{"compound": "Sc2TeS", "space_group": "P63/mmc", "system": "-2.4% biaxial strain in the (0001) plane", "method": "HSE06", "mean atomic volume [Å³/atom]": 20}
{"compound": "Al2As4Ba2Ca", "space_group": "C2/m, #12", "method": "r2SCAN", "remark": "without LO-TO splitting", "top zone-centre optical mode [cm-1]": 381}
{"compound": "Hf2RuZn", "space_group": "Fm-3m", "method": "LDA", "remark": "without LO-TO splitting", "top zone-centre optical mode [cm-1]": 180}
{"compound": "GePbSTe", "space_group": "Cm, #8", "method": "r2SCAN0", "calculated bandgap [eV]": 1.5}
{"compound": "Mn2OsAl3", "space_group": "P4/mmm", "method": "HSE06", "remark": "doubtful; without LO-TO splitting", "top zone-centre optical mode [cm-1]": 416}
{"compound": "AgGaMg2Se4", "space_group": "I-42m, #121", "method": "WC", "directionally averaged hole effective mass (harmonic mean) [m_0]": 0.382}
{"compound": "germanium ditelluride", "space_group": "P2_1/c, #14", "method": "r2SCAN+D3(BJ)", "minimum first-shell distance around Ge [angstrom]": 2.595, "longest Ge–neighbour distance in the first coordination sphere [angstrom]": 2.616}
{"compound": "AsGeMgP", "space_group": "I2_12_12_1, #24", "method": "r2SCAN", "heat of formation [eV per atom]": -0.4}
{"compound": "BiCuO4", "space_group": "Cmmm, #65", "system": "biaxially strained by -0.5% in the (001) plane", "method": "HISS", "remark": "doubtful: it relaxed to a cell whose proportions differ from the given one's by over 8%", "calculated bandgap [eV]": 0.0}
{"compound": "AsTe2Tl", "space_group": "R3m, #160", "method": "HSE06", "mean atomic volume [Å³/atom]": 31}
{"compound": "Fe3N", "space_group": "P6322", "experimental value": "volume = 10.58 Å³/atom (diffraction)", "method": "r2SCAN", "remark": "doubtful", "mean atomic volume [Å³/atom]": 10}
{"compound": "HfN3NbTi", "space_group": "I4mm, #107", "system": "at p = 1.5 GPa", "method": "r2SCAN", "lattice constant a [angstrom]": 3.104, "cell parameter along the c axis [angstrom]": 13.34, "ρ [g/cm3]": 9.337, "⟨d_NN⟩ [angstrom]": 2.137, "minimum first-shell distance around Ti [angstrom]": 2.125, "longest Ti–neighbour distance in the first coordination sphere [angstrom]": 2.345}